Computed values

compound & space group & method & atomic volume [Å³/atom] & observed \\
\hline
chalcopyrite GaAlAs$_2$ & I-42d & r2SCAN+rVV10 & 22.6 & - \\
Ca2GeSe2S2 & Ama2 & r2SCAN+rVV10 & 24.1 & - \\
LaZn$_2$Al$_2$ & I4/mmm & DFT (r2SCAN) & 19.7 & volume 20.29 Å³/atom (diffraction) \\
YTaGe & P4/nmm & DFT-PBEsol & 20.5 & - \\
NaLuCl$_4$ & Pbcn & hybrid DFT (HSE06) & 28.1 & - \\
AlSiO3 & P-31m & hybrid DFT (HSE06) & 10.7 & - \\
MgZr$_8$ & I4/mmm & DFT (r2SCAN) & 23.2 & - \\
NbIr & Pmma & DFT (r2SCAN) & 15.9 & NbIr (P4/mmm): volume 15.67 Å³/atom (diffraction) \\
Ti$_6$C$_2$O & P4$_2$/mnm & DFT (r2SCAN) & 12.8 & - \\
tellurantimony (diantimony tritelluride) & - & r2SCAN+D4 & 33.1 & volume 31.24 Å³/atom (diffraction) \\
Li$_2$CoGeO$_4$ & Pc & r2SCAN+U & 10.9 & - \\
potassium metaarsenate & P-1 & DFT (r2SCAN) & 17.6 & KAsO3 (P21/c): volume 17.18 Å³/atom (100 K, diffraction) \\
KTlCl4 & I41/a & r2SCAN+rVV10 & 29.5 & volume 30.33 Å³/atom (diffraction) \\
Cu$_2$Cd$_3$(AsO$_4$)$_4$ & P1 & r2SCAN+U & 13.9 & - \\
Zr2ZnC & Cmcm & DFT (r2SCAN) & 16.4 & - \\
sodalite-type Sr$_4$Al$_6$O$_{12}$Te & - & DFT (r2SCAN) & 18.0 & - \\
Cu$_2$MgGeSe$_4$ & I-4 & DFT (r2SCAN) & 22.6 & - \\
ScIn$_3$S$_6$ & I4$_1$/amd & DFT (r2SCAN) & 23.7 & - \\
CdAlBiTe & R3m & DFT-PBEsol & 32.9 & - \\
TaNb$_3$Te$_8$ & P2/m & vdW-DF3-opt2 & 26.4 & - \\
AcSb & Fm-3m & DFT (r2SCAN) & 39.4 & - \\
Y$_2$Te$_5$ & Cmcm & r2SCAN+D4 & 29.7 & - \\
Cu(BF$_4$)F & C2/c & DFT (r2SCAN) & 12.2 & - \\
ZrNbFe4 & F-43m & DFT (r2SCAN) & 14.3 & - \\